{"compound": "Ta2Mo", "space_group": "P-3m1", "method": "EAM (force field)", "frequency of the lowest Γ-point optical mode (negative values denote imaginary frequencies) [1/cm]": 96.79}
{"compound": "Cr3Si-type Nb3Sb", "system": "+1.6% uniaxial strain along [001]", "method": "PET-OMat-S (machine-learned potential)", "mean atomic volume [A^3/atom]": 19, "measured": "unstrained Nb3Sb (Pm-3n): volume 18.24 Å³/atom (diffraction)"}
{"compound": "GaInO3", "space_group": "R32", "system": "+1.2% biaxial strain in the (0001) plane", "method": "PET-OMat-S (machine-learned potential)", "strain energy E_s [meV atom⁻¹]": 3.272, "⟨σ_∥⟩ (tension positive) [GPa]": 3.754}
{"compound": "Hg2La", "space_group": "P6/mmm", "method": "PET-OMat-S (machine-learned potential)", "mean atomic volume [A^3/atom]": 27, "measured": "volume 25.83 Å³/atom (diffraction)"}
{"compound": "WSe2", "system": "two-dimensional structure", "method": "HSE06", "theoretical bandgap [eV]": 2.2}
{"compound": "Mo3WN4", "space_group": "P-6m2", "method": "PBE", "lattice constant a [angstrom]": 2.863, "lattice parameter c [angstrom]": 11.46, "mass per unit volume [g/cm³]": 10.77, "avg. NN distance r_NN [angstrom]": 2.161, "smallest first-neighbour distance of nitrogen [angstrom]": 2.140, "distance from nitrogen to the furthest atom in its first coordination sphere [angstrom]": 2.255}
{"compound": "WMoN2", "space_group": "P63/mmc", "method": "PBEsol", "average DOS within approximately ±0.4 eV of the Fermi level [states/eV per atom]": 0.372, "relative energy taking the P3m1 atomic ordering with 6% unlike-species pairs as zero [meV atom⁻¹]": -42.88}
{"compound": "PtSnS3Se", "space_group": "P3m1", "method": "r2SCAN+rVV10", "theoretical bandgap [eV]": 1.0}
{"compound": "bcc Au", "method": "WC", "average DOS within approximately ±0.2 eV of the Fermi level [states/eV per atom]": 0.281, "Fermi velocity averaged over the Fermi surface [10⁵ m/s]": 14.09}
{"compound": "InAsN2", "space_group": "P-4m2", "method": "PET-OMAD-S (machine-learned potential)", "frequency of the lowest Γ-point optical mode (negative values denote imaginary frequencies) [1/cm]": 133.7}
{"compound": "BiSb3Se2Te4", "space_group": "R3m", "method": "PET-MAD-S 1.6+D3(BJ) (machine-learned potential)", "mean atomic volume [A^3/atom]": 31}
{"compound": "Ti3HfSi4", "space_group": "Pmc21", "method": "PET-OMAD-S (machine-learned potential)", "formation energy [eV/atom]": -0.9}
{"compound": "anatase TiO2", "space_group": "I41/amd", "method": "PBEsol", "theoretical direct band gap [eV]": 2.414, "measured": "smallest direct gap 3.5 eV (anatase)"}
{"compound": "CuAu-I ordered GaInAs2", "method": "PET-OMAD-S+D3(BJ) (machine-learned potential)", "mean atomic volume [A^3/atom]": 25}
{"compound": "GaIn3Cd2O8", "space_group": "R-3m", "system": "+0.8% biaxial strain in the (0001) plane", "method": "PBE", "mean atomic volume [A^3/atom]": 14}
{"compound": "PbSiC2", "space_group": "P3m1", "system": "-1% biaxial strain in the (10-10) plane", "method": "PW91", "mean atomic volume [A^3/atom]": 14}
{"compound": "Ni3Co3FeMn", "space_group": "P-4m2", "method": "PBEsol", "average DOS within approximately ±0.2 eV of the Fermi level [states/eV per atom]": 1.154, "spin polarization near E_F [%]": -0.83, "maximum atom-resolved spin moment [Bohr magnetons]": 2.730}
{"compound": "Ge2Sb4Se3Te5", "space_group": "R3m", "method": "optB88-vdW", "average DOS within approximately ±0.4 eV of the Fermi level [states/eV per atom]": 0.378}
{"compound": "rock salt SnAs", "method": "PBEsol", "remark": "doubtful", "average DOS within approximately ±0.2 eV of the Fermi level [states/eV per atom]": 0.329}
{"compound": "VFe3N", "space_group": "Pm-3m", "method": "SevenNet-l3i5 (machine-learned potential)", "remark": "without LO-TO splitting", "highest-frequency Γ mode without LO–TO splitting [1/cm]": 563}
{"compound": "In3Sn", "space_group": "Cmmm", "system": "+0.75% biaxial strain in the (010) plane", "method": "PET-OMAD-S (machine-learned potential)", "remark": "doubtful: it relaxed to a cell whose proportions differ from the given one's by over 8%; without LO-TO splitting", "highest-frequency Γ mode without LO–TO splitting [1/cm]": 110}
{"compound": "Nb3Ge", "space_group": "Pm-3m", "method": "PBEsol", "average DOS within approximately ±0.2 eV of the Fermi level [states/eV per atom]": 0.920}
{"compound": "MoMnCS", "space_group": "P-6m2", "method": "MACE-MPA-0 (machine-learned potential)", "Voigt–Reuss–Hill shear modulus [GPa]": 37.55, "Young's modulus (Voigt–Reuss–Hill average) [GPa]": 102.3, "elastic stiffness constant C11 [GPa]": 198.3, "elastic stiffness constant C12 [GPa]": 77.77, "elastic stiffness constant C13 [GPa]": 87.85, "elastic stiffness constant C33 [GPa]": 209.0}
{"compound": "GeSi7", "space_group": "P-4m2", "method": "revPBE", "remark": "without LO-TO splitting", "highest-frequency Γ mode without LO–TO splitting [1/cm]": 489}
{"compound": "Ge2SiN4", "space_group": "Cc", "system": "-1.2% biaxial strain in the (001) plane", "method": "PET-OMAD-S+D3(BJ) (machine-learned potential)", "mean atomic volume [A^3/atom]": 10}
{"compound": "InSr2PS6", "space_group": "Pmm2", "method": "PBEsol", "mass per unit volume [g/cm³]": 3.627, "avg. NN distance r_NN [angstrom]": 2.401, "lattice constant a [angstrom]": 4.360, "b [angstrom]": 8.536, "lattice parameter c [angstrom]": 6.317, "mean P-site bond distance (CN = 5) [angstrom]": 2.201}
{"compound": "Al4Pt", "space_group": "C2/m", "system": "at 10 GPa", "method": "rev-vdW-DF2", "average DOS within approximately ±0.2 eV of the Fermi level [states/eV per atom]": 0.309}
{"compound": "MoW2TaN4", "space_group": "Amm2", "method": "MS2", "mean atomic volume [A^3/atom]": 10}
{"compound": "IrRu3O8", "space_group": "Cmmm", "method": "MACE-MPA-0 (machine-learned potential)", "remark": "without LO-TO splitting", "highest-frequency Γ mode without LO–TO splitting [1/cm]": 605}
{"compound": "HfSiO4", "space_group": "Cmmm", "method": "AM05", "mean atomic volume [A^3/atom]": 10, "measured": "HfSiO4 (I41/amd): volume 10.73 Å³/atom (diffraction)"}
{"compound": "NiErSb", "space_group": "F-43m", "method": "PBE", "mass per unit volume [g/cm³]": 8.966, "avg. NN distance r_NN [angstrom]": 2.755, "lattice constant a [angstrom]": 6.363, "mean Er-site bond distance (CN = 4) [angstrom]": 2.755, "measured": "a = 6.247 Å (half-Heusler, MgAgAs type)"}
{"compound": "TiCoPtAl", "space_group": "Pmmm", "method": "MACE-MPA-0 (machine-learned potential)", "bulk modulus B [GPa]": 186}